Computed values

Compound, Space group, Case, Method, Remark, Result, expt.
Ag2HgBr2I2, P2, "neutral Br vacancy, 28-atom cell", hybrid DFT (HSE06), "doubtful: the moment doesn't fit the electron count, so bands are partly filled on this k-mesh", calculated maximum gap around the Fermi energy 0.767 eV; calculated E_gap (HOMO-LUMO) 0.000 eV; net spin magnetic moment per cell 0.750 Bohr magnetons; largest local magnetic moment (spin contribution) 0.208 Bohr magnetons, -
CdHgZn2Te4, "R3m, rhombohedral", "Mg atom occupying a Zn lattice site (site 2 of 2), site fraction 1/8", HSEsol, -, calculated maximum gap around the Fermi energy 1.121 eV; calculated E_gap (HOMO-LUMO) 1.121 eV, -
chalcopyrite silver aluminum sulfide, "I-42d, tetragonal", "Na atom occupying an Al lattice site, Na doping level: 25%", DFT (LDA), -, calculated maximum gap around the Fermi energy 1.529 eV; calculated E_gap (HOMO-LUMO) 0.000 eV, "undoped AgAlS2 (I-42d): band gap 3.13 eV (single crystal, room-temperature gap)"
chalcostibite copper antimony disulfide, "Pnma, orthorhombic", "Li atom occupying a Sb lattice site, site fraction 1/8", hybrid DFT (HSE06), -, calculated maximum gap around the Fermi energy 1.432 eV; calculated E_gap (HOMO-LUMO) 0.000 eV, undoped CuSbS2 (Pnma): band gap 1.5 eV (approximate)
MgCdZn2Te4, "I-4, tetragonal", "neutral Cd on the Zn site (site 1 of 2), 40 atoms/cell", hybrid DFT (HSE06), -, calculated maximum gap around the Fermi energy 2.291 eV; calculated E_gap (HOMO-LUMO) 2.291 eV, -
Ga5AlP2As4, "P3m1, trigonal", "C atom occupying a P lattice site (site 2 of 2), site fraction 1/8", hybrid DFT (HSE06), -, calculated maximum gap around the Fermi energy 1.434 eV; calculated E_gap (HOMO-LUMO) 0.000 eV, -
orthorhombic inverse perovskite Sr3SiO, -, "Sn atom occupying a Si lattice site, site fraction 1/8", hybrid DFT (HSE06), -, calculated maximum gap around the Fermi energy 0.773 eV; calculated E_gap (HOMO-LUMO) 0.773 eV, "Sr3SiO (Pnma): optical gap 0.84 eV (from a Tauc plot for a direct gap, at room temperature, by diffuse reflectance, on a pressed powder)"
Pb7S5SeTe, "Imm2, orthorhombic", -, hybrid DFT (HSE06), -, calculated maximum gap around the Fermi energy 0.662 eV; calculated E_gap (HOMO-LUMO) 0.662 eV, -